Computed values

## SrMnGe [P4/nmm]
DFT-LDA results
calculated E_g: 0.00 eV

## C2H3AuClN [P21/m], at 1 GPa
rVV10 results
remark: without LO-TO splitting
highest Γ-point phonon frequency: 3029 cm-1

## Pt2NbS6 [C2/m, monoclinic]
HSE06 hybrid DFT results
calculated E_g: 0.00 eV

## B2 RhAl [Pm-3m], +1.5% biaxial strain in the (001) plane, other dimensions held
DFT-LDA results
electronic density of states near the Fermi level (within about 0.2 eV): 0.356 states/eV per atom
average v_F: 4.834 10⁵ m/s

## HoSI [Pmmn, orthorhombic]
CHGNet 0.3.0+D3(BJ) (machine-learned potential) results
average volume per atom: 33.0 Å³ per atom

## Fe3Pd2Ni [Imma, orthorhombic], +0.8% biaxial strain parallel to (001)
PET-OMat-S (machine-learned potential) results
average volume per atom: 13.0 Å³ per atom

## TaTiMo5Pd [Immm, orthorhombic]
vdW-DF2 results
electronic density of states near the Fermi level (within about 0.2 eV): 0.978 states/eV per atom

## BaMgBi2 [I4/mmm, tetragonal]
SevenNet-0 (machine-learned potential) results
average volume per atom: 35.6 Å³ per atom

## CdMn3Se2Te2 [R3m], at 0.5 GPa
DFT-LDA results
remark: not the ground state
net spin moment: 1.85 μ_B/atom

## GaSbO4 [P2/c, monoclinic]
SCAN+rVV10 results
median optical transition energy: 9.950 eV

## TaNb2Si6 [I212121], I212121 order with 67% unlike pairs
PET-MAD-S 1.6 (machine-learned potential) results
formation energy per atom: -0.51 eV per atom

## Ga2Al2Se3S [P3m1, trigonal], pressure: 1 GPa
r2SCAN+D3(BJ) results
change in cell volume: -3.101 %

## Ba4AgAuO6 [Cmcm, orthorhombic], pressure: 15 GPa
PET-OMAD-S (machine-learned potential) results
average volume per atom: 15.4 Å³ per atom
observed: Ba4AgAuO6 (Cmcm) at ambient pressure: volume = 18.22 Å³/atom (diffraction)

## RbMgCuTe2 [I-4m2, tetragonal]
AM05 results
average volume per atom: 29.7 Å³ per atom

## Sn2TiSSe5 [P3m1, trigonal]
mBEEF results
remark: doubtful: it includes the strain energy of another functional's geometry
formation energy per atom: -0.60 eV per atom

## Kr [Fm-3m]
PBEsol+D3 results
remark: doubtful
hole conductivity effective mass (directional harmonic mean): 1.772 m0

## FePd4Mn4 [C2/m, monoclinic]
PET-OMat-S (machine-learned potential) results
remark: not the ground state
lowest q = 0 optical phonon frequency ν_opt (minus sign if imaginary): 75.14 cm-1

## Pb5SnS5Te [P3m1], -1.5% biaxial strain in the (0001) plane
r2SCAN+rVV10 results
elastic strain energy: 2.870 meV per atom
⟨σ_∥⟩ (tension positive): -1.034 GPa

## Ag2Pt2Ga [Immm, orthorhombic], with the lattice vectors of Mg2Pt2Ga
DFT (PBEsol) results
calculated E_g: 0.00 eV

## hexagonal ZrRuP, -1% biaxial strain parallel to (11-20)
DFT-LDA results
calculated E_g: 0.00 eV
observed: unstrained ZrRuP (hexagonal ZrRuSi type (ordered Fe2P), P-62m): band gap = 0 eV (a metal, no gap)

## ThCu2P2 [P-3m1]
r2SCAN meta-GGA results
calculated E_g: 0.25 eV

## BaLaO6I [P312, trigonal], with the lattice vectors of BaLuO6I
DFT (PBEsol) results
mean NN distance: 2.012 angstrom
avg. NN distance at the La site (6 neighbors): 2.333 angstrom

## CeIrAl4Sn2 [P4/mmm, tetragonal]
HSE12s results
net spin moment: 0.11 μ_B/atom

## Cd4Sb2S [I4/mmm, tetragonal]
HSE06 hybrid DFT results
electronic density of states near the Fermi level (within about 0.2 eV): 0.265 states/eV per atom

## LaPt2Ga [P6_3/mmc, hexagonal]
BLYP results
remark: doubtful
electronic density of states near the Fermi level (within about 0.2 eV): 0.493 states/eV per atom

## La3Ni2N3P2 [I4/mmm, tetragonal]
MACE-MPA-0 (machine-learned potential) results
c44: 70.08 GPa
ν_H: 0.255
longitudinal wave velocity of the polycrystalline aggregate: 5.533 km/s
aggregate shear-wave velocity V_S: 3.173 km/s
Debye temperature (elastic): 420.3 K

## CaTiSeO6 [P312, trigonal]
PBEsol+DMFT results
maximum PM-phase persistent d-shell moment: 0.000 μB
max. d-shell μ_inst: 1.144 μB

## MgZn3Se4 [P3m1, trigonal], with the lattice vectors of MgZn3S4
DFT (PBEsol) results
average ε_∞: 6.508
static refractive index n(0) averaged over directions: 2.551

## RbK7O4 [Imm2, orthorhombic]
MACE-MPA-0 (machine-learned potential) results
lowest q = 0 optical phonon frequency ν_opt (minus sign if imaginary): 14.00 cm-1

## TiWMo2Si2Ge6 [Imm2]
MACE-MPA-0 (machine-learned potential) results
formation energy per atom: -0.20 eV per atom

## YIn3AlN5 [Imm2, orthorhombic]
mBJ results
calculated minimum direct energy gap: 1.483 eV

## L12 Fe3Ga, uniaxially strained by -1.5% along [111]
r2SCAN meta-GGA results
average volume per atom: 12.1 Å³ per atom
observed: unstrained Fe3Ga (Pm-3m): volume = 12.67 Å³/atom (diffraction)